olivine-type Mn2GeSe4: calculated and measured properties

Volume
- calculated, DFT (r2SCAN): 23.47 Å³/atom
- calculated, r2SCAN+rVV10: 23.04 Å³/atom
- lab: 23.35 Å³/atom (diffraction)